- NaSnN (P63mc): r2SCAN r2SCAN starting-point direct band gap 1.81 eV
- SnSb2Te4 (R-3m): r2SCAN r2SCAN starting-point direct band gap 0.52 eV
- ZnGa2P3H3Se (Cmc21): r2SCAN r2SCAN starting-point direct band gap 1.86 eV
- gamma-GaSe: r2SCAN r2SCAN starting-point direct band gap 1.28 eV; vs measured: band gap = 2.0 eV
- Sr2CdAs2 (Cmc21): r2SCAN r2SCAN starting-point direct band gap 1.02 eV
- Cd3AsCl3 (P-3m1): r2SCAN r2SCAN starting-point direct band gap 2.07 eV
- CuGaBr4 (P-42c): r2SCAN r2SCAN starting-point direct band gap 2.08 eV
- Al4C3 (Fd-3m): r2SCAN r2SCAN starting-point direct band gap 1.47 eV
- Ga2Se5 (I4/m): r2SCAN r2SCAN starting-point direct band gap 1.98 eV
- BiBr3 (P21/c): r2SCAN r2SCAN starting-point direct band gap 2.94 eV
- CsCuIn2S4 (I-4m2): r2SCAN r2SCAN starting-point direct band gap 0.75 eV
- ordered Rb0.5Na0.5PO3 (P1): r2SCAN r2SCAN starting-point direct band gap 5.76 eV
- Na2CeO3 (C2/m): r2SCAN r2SCAN starting-point direct band gap 2.63 eV
- Li3SbS4 (Pmn21): r2SCAN r2SCAN starting-point direct band gap 2.66 eV
- LiCeNS (P4/nmm): r2SCAN r2SCAN starting-point direct band gap 1.58 eV
- Ca3SnH2 (Cmcm): r2SCAN r2SCAN starting-point direct band gap 0.40 eV